Simulation summary

Within GAM, a sheet of PtTe2 (C2/m) (layer count 3) is found to have a WF of 4.4 eV. As measured, PtTe2 (1T, P-3m1) has a work function of 4.65 eV (single crystal, (001) face, ultraviolet photoelectron spectroscopy).
the BaNiSi (001) surface (Cmce) (15.0 Å slab) was studied in BEEF-vdW, where its average DOS within approximately ±0.2 eV of the Fermi level equals 0.818 states/eV per atom.
the Ca4Pd2N (100) surface (I4/mmm) (4.7 Å slab) was studied in PBEsol, where its mean nearest-neighbor separation equals 2.498 Å, its vertical distance between the film's topmost and bottommost nuclei equals 2.596 Å and its minimum distance between any two atoms equals 2.296 Å.
Cd3Se2Te (Fdd2) was studied in LAK (remark: doubtful: it includes the strain energy of another functional's geometry), where its ΔEf equals -0.7 eV atom⁻¹.
Nb2CN (P-6m2) was studied in r2SCAN, where its average DOS within approximately ±0.2 eV of the Fermi level equals 0.412 states/eV per atom.
MnCo2 (Cmcm) was studied in PBEsol, where its average DOS within approximately ±0.2 eV of the Fermi level equals 1.173 states/eV per atom, its Voigt–Reuss–Hill shear modulus equals 165.4 GPa, its Young's modulus E in the Hill approximation equals 420.5 GPa, its Poisson's ratio from the Hill-averaged bulk and shear moduli equals 0.271, its vL (polycrystal) equals 7.399 km/s and its vt (polycrystal) equals 4.147 km/s.
A neutral La interstitial in La2Pt3Zn4In (P-4m2) (supercell size: 30 atoms, reference: pure elements) was studied in r2SCAN+SOC (remark: doubtful: it includes the strain energy of another functional's geometry), where its E_form equals 3.2 eV.
Within PBEsol, the MgCdSTe (11-20) surface (R3m) (4.3 Å slab) is found to have a calculated Eg^dir of 2.548 eV.
the MgCd3SeTe3 (11-20) surface (P3m1) (9.0 Å slab) was studied in HSE06, where its calculated Eg equals 2.5 eV.
Within r2SCAN, the RbTlI2 (10-10) surface (R-3m) (7.2 Å slab) is found to have a surface energy per unit area of 0.2 J m⁻².
A (110) film of Sc3AuAl2 (thickness ≈ 10 Å, Zn substituted for the outermost Al) was studied in PBEsol, where its calculated Eg equals 0.0 eV.
Within optB88-vdW, W substituting for Ir in B2 IrAl (Pm-3m) (1 in 16) (remark: doubtful: a missing or small moment may come from starting with too little spin, or none) is found to have an average DOS within approximately ±0.4 eV of the Fermi level of 0.266 states/eV per atom.